We ran DFT (PBEsol) on TiIr2Cu (space group I4/mmm) and found that its average volume per atom is 14 Å^3/atom. We ran DFT-LDA on tetragonal WAu₂S₄ (space group I4̄2m) and found that its average volume per atom is 21 Å^3/atom. We ran r²SCAN+SOC on orthorhombic ordered Mg₀.₅Cd₀.₂₅Zn₀.₂₅Te₀.₅Se₀.₅ (space group Pmm2) and found that its average volume per atom is 29 Å^3/atom. When cubic SnNi (space group P2₁3) is calculated with HSE06 hybrid DFT, the average volume per atom is 16 Å^3/atom. In the lab, SnNi (P63/mmc) shows a volume of 18.18 Å³/atom (diffraction). We ran DFT-LDA on Sc2NiIn (space group P4/mmm) and found that its average volume per atom is 18 Å^3/atom. When Ba3Br2Cl4 (space group Amm2) is calculated with r2SCAN meta-GGA, the average volume per atom is 32 Å^3/atom. When rhombohedral tetraarsenic triselenide (space group R3̄m) (uniaxially strained by +1.5% along [11̄00]) is calculated with rev-vdW-DF2, the average volume per atom is 23 Å^3/atom. When 1T-palladium diselenide is calculated with r²SCAN+D3(BJ), the average volume per atom is 20 Å^3/atom. As measured, PdSe2 (Pbca) has a volume of 21.20 Å³/atom (diffraction). We ran r²SCAN+rVV10 on tetragonal Ga₂ZnBaGe (space group I4̄m2) and found that its average volume per atom is 22 Å^3/atom. When cubic SnNiPdZr (space group F4̄3m) is calculated with HSEsol, the average volume per atom is 16 Å^3/atom. We ran DFT-LDA on tetragonal ordered Hf₀.₅Zr₀.₅O₂ (space group P4̄m2) (at 10 GPa) and found that its average volume per atom is 10 Å^3/atom. When cubic RuSr₂H₆ (space group Fm3̄m) (ε_biax = +2% in the (001) plane) is calculated with DFT (PBEsol), the average volume per atom is 12 Å^3/atom. When unstrained RuSr2H6 (Fm-3m) is measured, the volume is 12.19 Å³/atom (diffraction). When Cs2La2ZnCdTe6 (space group Amm2) is calculated with DFT (PBEsol), the average volume per atom is 38 Å^3/atom. When tetragonal InY₅ (space group P4/mmm) is calculated with HSE06 hybrid DFT, the average volume per atom is 31 Å^3/atom. We ran PET-OMat-S (machine-learned potential) on SnSe2 (space group I-42d) and found that its average volume per atom is 34 Å^3/atom. Experiment gives SnSe2 (P-3m1) a volume of 25.74 Å³/atom (diffraction). We ran r2SCAN meta-GGA on rhombohedral Ga₄C₃ (space group R3̄m) (ε_biax = +1.6% in the (0001) plane) and found that its average volume per atom is 13 Å^3/atom. When trigonal ordered Cd₀.₇₅Hg₀.₂₅Se₀.₅Te₀.₅ (space group P3m1) is calculated with HSE12, the average volume per atom is 32 Å^3/atom. When orthorhombic Cd₂MgS₃ (space group Immm) is calculated with PET-OMAD-S (machine-learned potential), the average volume per atom is 19 Å^3/atom. When SrAg2SnGe (space group Imm2) is calculated with PET-OMat-S (machine-learned potential), the average volume per atom is 24 Å^3/atom. We ran DFT-LDA on LiF (space group Fm-3m) (-1.6% biaxial strain in the (110) plane) and found that its average volume per atom is 8 Å^3/atom. Experiment gives unstrained LiF (Fm-3m) a volume of 8.17 Å³/atom (diffraction). We ran PET-OMat-S (machine-learned potential) on trigonal B₇AlN₈ (space group P3m1) and found that its average volume per atom is 7 Å^3/atom. When orthorhombic B₃P₂Sb (space group Imm2) (uniaxially strained by +1.2% along [100]) is calculated with PET-OMat-S (machine-learned potential), the average volume per atom is 14 Å^3/atom. We ran HSE06 hybrid DFT on Te (space group P3121) (at 1 GPa) and found that its average volume per atom is 34 Å^3/atom. In the lab, Te (P3121) at ambient pressure shows a volume of 34.00 Å³/atom (diffraction). When AgSb (space group P21/m) is calculated with MS-PBEl, the average volume per atom is 22 Å^3/atom.